First-principles data

We ran HSE06 hybrid DFT on AlMn₂Pb (P4/mmm, #123) (remark: doubtful: the cells may differ in a second way, such as a distortion that only some of them made, so their differences needn't come from the stated change) and found that its largest single-site spin moment (m_max) is 4.006 Bohr magnetons.
In experiments on unstrained MnO2 (P42/mnm), the ordered moment is 2.34 μB (for Mn). When beta-manganese dioxide (P4₂/mnm, #136) (+1.5% biaxial strain in the (001) plane, other dimensions held) is calculated with r2SCAN meta-GGA, the largest single-site spin moment (m_max) is 2.423 Bohr magnetons, the ΔE vs. the undeformed cell is 7.060 meV/atom and the average in-plane normal stress (+ tensile, − compressive) is 7.918 GPa.
We ran GAM on AlMnSn (P4/nmm, #129) (spins parallel) and found that its largest single-site spin moment (m_max) is 3.242 Bohr magnetons.
When CdCoF₆K (Imma, #74) is calculated with r2SCAN meta-GGA, the largest single-site spin moment (m_max) is 3.210 Bohr magnetons.
When KOS₂V₂ (P4/mmm, #123) (+1.6% biaxial strain in the (001) plane, other dimensions held) is calculated with HSE03, the largest single-site spin moment (m_max) is 1.796 Bohr magnetons.
We ran mBEEF on AlCo₄Ti₅ (P4/mmm, #123) and found that its largest single-site spin moment (m_max) is 1.291 Bohr magnetons.
We ran DFT (PBEsol) on Ti2CoN2 (I4/mmm) (remark: doubtful) and found that its largest single-site spin moment (m_max) is 0.631 Bohr magnetons.
When ScCoC (P42/mmc) (spins alternating (110) planes) is calculated with r2SCAN+SOC (remark: doubtful), the largest single-site spin moment (m_max) is 1.267 Bohr magnetons.
When Lu₄O₁₂RhSc₂ (P1, #1) is calculated with DFT (PBEsol), the largest single-site spin moment (m_max) is 1.222 Bohr magnetons.
When AuBaF₆Ni (C2, #5) is calculated with HLE16, the largest single-site spin moment (m_max) is 1.617 Bohr magnetons.
We ran HSE06+D3(BJ) on S₇TeVW₃ (P3m1, #156) (spins alternating (10-10) planes) and found that its largest single-site spin moment (m_max) is 0.695 Bohr magnetons.
We ran DD-r2SCANH on KRuF₆ (potassium hexafluororuthenate(V)) (R3̄, #148) and found that its largest single-site spin moment (m_max) is 2.432 Bohr magnetons and its 50th-percentile optical transition energy is 14.19 eV.
We ran revTPSS on Cu2MnSiS3Se (Cm) (on the lattice of Cu2CdSiS3Se) and found that its largest single-site spin moment (m_max) is 4.322 Bohr magnetons.
We ran AM05+U on Bi₂ClGdO₄ (P4/mmm, #123) (-2% biaxial strain in the (001) plane) and found that its largest single-site spin moment (m_max) is 6.857 Bohr magnetons.
We ran HSE12s on MnTiF₆ (manganese hexafluorotitanate) (P1̄, #2) (-1% biaxial strain in the (010) plane) and found that its largest single-site spin moment (m_max) is 4.466 Bohr magnetons.
We ran r2SCAN meta-GGA on AgBr₂FeI₂ (C2, #5) and found that its largest single-site spin moment (m_max) is 3.776 Bohr magnetons.
When Ni₂O₃ (nickel sesquioxide) (Ia3̄, #206) is calculated with HSE06 hybrid DFT, the largest single-site spin moment (m_max) is 1.217 Bohr magnetons.
We ran r2SCAN meta-GGA on BaMnO₆SrZr (F4̄3m, #216) (spins parallel) and found that its largest single-site spin moment (m_max) is 2.491 Bohr magnetons.
We ran AM05 on F₆ReSr (R3̄m, #166) (on the lattice of BaReF6) and found that its largest single-site spin moment (m_max) is 1.429 Bohr magnetons.
When InMnVF6 (P312) (-2.4% uniaxial strain along [11-20]) is calculated with HSE06 hybrid DFT, the largest single-site spin moment (m_max) is 4.644 Bohr magnetons.
In the lab, Cu2MnSn (Heusler, Fm-3m) shows an ordered moment of 4.1 μB (for Mn). We ran DFT-LDA on Cu2MnSn (Fm-3m) (spins parallel) and found that its largest single-site spin moment (m_max) is 3.345 Bohr magnetons.
We ran PBEsol+U on Li₂NiO₂ (P3̄m1, #164) (spins up-up-down) and found that its largest single-site spin moment (m_max) is 1.730 Bohr magnetons and its total energy relative to the ferromagnetically initialised calculation is 9.328 meV per Ni atom.
When CrIS (Pmmn, #59) is calculated with rev-vdW-DF2, the largest single-site spin moment (m_max) is 2.882 Bohr magnetons, the magnetocrystalline anisotropy energy E_MCA (positive favors an easy axis) is -0.028 meV/atom, the K_MCA (> 0 for an easy axis) is -0.178 MJ/m³ and the μ_orb of the most magnetic element is 0.009 Bohr magnetons.
When F₆MoRa (R3̄m, #166) (-1% biaxial strain in the (11-20) plane) is calculated with HSE06 hybrid DFT, the largest single-site spin moment (m_max) is 1.727 Bohr magnetons.
We ran DFT (PBEsol) on CdMnSe2 (Cm) (-1.6% biaxial strain in the (001) plane) and found that its largest single-site spin moment (m_max) is 4.114 Bohr magnetons, its ΔE vs. the undeformed cell is 3.283 meV/atom and its average in-plane normal stress (+ tensile, − compressive) is -1.252 GPa.
We ran r2SCAN meta-GGA on Cr₅RbS₈ (C2/m, #12) (+1% biaxial strain in the (001) plane) and found that its largest single-site spin moment (m_max) is 3.085 Bohr magnetons, its ΔE vs. the undeformed cell is 1.626 meV/atom and its average in-plane normal stress (+ tensile, − compressive) is 1.420 GPa.
We ran AK13 on CrCsTe₂ (R3m, #160) and found that its largest single-site spin moment (m_max) is 3.495 Bohr magnetons, its magnetocrystalline anisotropy energy E_MCA (positive favors an easy axis) is -0.106 meV/atom, its K_MCA (> 0 for an easy axis) is -0.545 MJ/m³ and its μ_orb of the most magnetic element is 0.021 Bohr magnetons.
We ran MS-PBEl on CsMnO₆Os (P312, #149) and found that its largest single-site spin moment (m_max) is 2.702 Bohr magnetons.
We ran r2SCAN meta-GGA on CoNb2O6 (P42/mnm) and found that its largest single-site spin moment (m_max) is 2.633 Bohr magnetons.
We ran DFT (PBEsol) on Br₄CrLi₂ (C2/m, #12) (-0.8% biaxial strain in the (010) plane) and found that its largest single-site spin moment (m_max) is 3.388 Bohr magnetons, its ΔE vs. the undeformed cell is 0.480 meV/atom and its average in-plane normal stress (+ tensile, − compressive) is -0.338 GPa.
We ran r2SCAN meta-GGA on NiOF3 (C2/m) (-2.4% uniaxial strain along [010], other dimensions held) and found that its largest single-site spin moment (m_max) is 2.042 Bohr magnetons.
We ran DFT-LDA on Ca₂MnO₆Sb (C2/m, #12) (+2.4% shear strain between [001] and [010]) (remark: not the ground state) and found that its largest single-site spin moment (m_max) is 3.768 Bohr magnetons.